Computed values

Task: estimate the DFT-PBEsol result for tetragonal Pd₉NiAg₂ [P4/mmm, no. 123] ((001) in-plane biaxial strain of -2%).
Answer: relative change in the (001) interplanar spacing 2.838 %

Task: estimate the DFT (LDA) result for trigonal Mn₃NbZn₈ [P3m1, no. 156] (under 15 GPa pressure) (remark: doubtful: the result may owe much to the strain of another method's geometry).
Answer: highest spin magnetic moment among all atomic sites 3.343 μ_B

Task: estimate the DFT-PBEsol result for cubic Ta₇Ir [Im3̄m, no. 229] (remark: without LO-TO splitting).
Answer: ω_max(Γ) 191 1/cm

Q: What does DFT-r2SCAN give for ScWMo4 [C2/m] (-2% uniaxial strain along [001])?
A: The distance from tungsten to the furthest atom in its first coordination sphere is 2.781 Å and the strain averaged over the two transverse directions is 0.496 %.

Task: estimate the SevenNet-0 (machine-learned potential) result for monoclinic Ga₂GeO₅ [C2/c, no. 15].
Answer: formation energy from the elements -1.73 eV/atom

Q: What does N12 give for Ir2Ni [P-3m1]?
A: The average DOS within approximately ±0.2 eV of the Fermi level is 1.290 states/eV per atom and the average Fermi velocity is 3.957 10⁵ m/s.

Q: What does DFT-PBEsol give for tetragonal CdAg₅Zn₂ [I4/mmm, no. 139]?
A: The V/N is 16.4 Å³ per atom.

Task: estimate the DFT-r2SCAN result for orthorhombic Ba₂CuPd₃Zn₄ [C222, no. 21] (+2% [100] uniaxial strain).
Answer: distance from palladium to the furthest atom in its first coordination sphere 2.580 Å and strain averaged over the two transverse directions -0.735 %

Task: estimate the DFT-PBEsol result for cubic yttrium dodecaboride [Fm3̄m, no. 225].
Answer: bulk modulus K 225 GPa

Q: What does MACE-MPA-0 (machine-learned potential) give for monoclinic LiY₂RuO₆ [P2₁/c, no. 14]?
A: The lowest Γ-point phonon frequency excluding acoustic modes (imaginary reported as negative) is 71.63 1/cm.

Task: estimate the DFT (LDA) result for SrSe2 [Pnnm].
Answer: V/N 30.9 Å³ per atom

Task: estimate the DFT-r2SCAN result for tetragonal HgSnBi₂ [P4₂/mmc, no. 131].
Answer: average DOS within approximately ±0.4 eV of the Fermi level 0.523 states/eV per atom

Task: estimate the DFT-PBEsol result for orthorhombic CrCo₂ [Pnma, no. 62].
Answer: average DOS within approximately ±0.4 eV of the Fermi level 1.068 states/eV per atom, Voigt–Reuss–Hill shear modulus 159.3 GPa, VRH-averaged elastic modulus E 404.8 GPa, Hill-averaged Poisson ratio 0.271, longitudinal wave velocity of the polycrystalline aggregate 7.419 km/s and shear sound speed (polycrystalline) 4.161 km/s

Q: What does DFT-PBEsol give for CdMg2ZnTe4 [Pmm2]?
A: The formation energy from the elements is -0.59 eV/atom.

Task: estimate the DFT-PBEsol result for trigonal Ca₃CoNb₂O₉ [P3̄m1, no. 164] (remark: without LO-TO splitting).
Answer: ω_max(Γ) 849 1/cm

Q: What does DFT-PBEsol give for D03 triiron silicide (uniaxial strain ∥ [001]: +2.4%, transverse dimensions constant)?
A: The magnetic moment is 1.23 μ_B/atom.
As measured, unstrained Fe3Si (Fm-3m) has a net moment of 1.2 μB/atom (roughly).

Q: What does WC give for cubic tellurium [Pm3̄m, no. 221]?
A: The average DOS within approximately ±0.2 eV of the Fermi level is 0.572 states/eV per atom and the average Fermi velocity is 15.54 10⁵ m/s.

Task: estimate the DFT-PBEsol result for tetragonal AgAlSiO₄ [I4̄, no. 82].
Answer: V/N 13.4 Å³ per atom

Q: What does r²SCAN+D3(BJ) give for monoclinic ordered Bi₂S₀.₅Te₂.₅ [Cm, no. 8] (sheared by +2.25% between the [010] and [001] axes)?
A: The electron band mass is 0.17 m₀.

Task: estimate the PBEsol+SOC result for rhombohedral Pt₆In₈Si [R3̄, no. 148].
Answer: formation energy from the elements -0.45 eV/atom

Task: estimate the DFT-PBEsol result for Nb3VS10 [Pm].
Answer: V/N 26.4 Å³ per atom

Task: estimate the DFT-PBEsol result for Cu9In2Ge [P4/mmm] (+1% biaxial strain in the (110) plane).
Answer: computed energy band gap 0.00 eV

Task: estimate the DFT-HSE06 result for cubic Ba₂CePuO₆ [Fm3̄m, no. 225].
Answer: electron band mass 1.48 m₀

Q: What does rVV10 give for C8H10N2O6 [P1] (-2.4% uniaxial strain along [100]) (remark: doubtful: the cell isn't fully relaxed)?
A: The electron band mass is 5.52 m₀.

Task: estimate the MEAM (force field) result for tetragonal Mn₄Ni₅ [I4/mmm, no. 139] (remark: not the ground state).
Answer: Voigt–Reuss–Hill shear modulus 60.19 GPa, VRH-averaged elastic modulus E 160.8 GPa, stiffness matrix element C11 251.0 GPa, stiffness matrix element C12 96.42 GPa, stiffness matrix element C13 137.8 GPa and stiffness matrix element C33 221.5 GPa

Q: What does B3LYP give for orthorhombic carbon diselenide [Pnma, no. 62]?
A: The computed smallest direct gap is 3.747 eV.

Q: What does DFT-HSE06 give for rhombohedral LaY₂B₆ [R3̄m, no. 166]?
A: The average DOS within approximately ±0.2 eV of the Fermi level is 0.312 states/eV per atom.

Task: estimate the mBJ result for monoclinic Ga₂AlP₃ [Cm, no. 8] (+2% biaxial strain parallel to (010), zero out-of-plane strain).
Answer: electron band mass 0.33 m₀

Q: What does DFT-HSE06 give for cubic Cr₆AlP [Pm3̄, no. 200]?
A: The Hill-averaged Poisson ratio is 0.252, the longitudinal wave velocity of the polycrystalline aggregate is 8.378 km/s, the shear sound speed (polycrystalline) is 4.822 km/s and the Debye temperature from elastic constants is 715.3 K.

Q: What does HSE06+BSE give for rhombohedral SrZnSi₂O₆ [R3̄, no. 148] (at the lattice parameters of SrZnC₂O₆)?
A: The exciton binding energy (lowest direct state) is 0.662 eV and the n at 589 nm including e–h interaction is 1.800.

Q: What does DFT-PBEsol give for Ce2Pt4ZnSn3 [P-4m2] (-1.5% biaxial strain in the (110) plane)?
A: The highest spin magnetic moment among all atomic sites is 0.693 μ_B, the elastic strain energy is 1.363 meV/atom, the mean in-plane normal stress in the tension-positive convention is -0.549 GPa, the average DOS within approximately ±0.2 eV of the Fermi level is 2.167 states/eV per atom and the spin polarisation of the electronic states near the Fermi level is 67.62 %.

Q: What does DFT-PBEsol give for tetragonal Sc₃Ag₂ [I4/mmm, no. 139]?
A: The lowest Γ-point phonon frequency excluding acoustic modes (imaginary reported as negative) is 102.3 1/cm.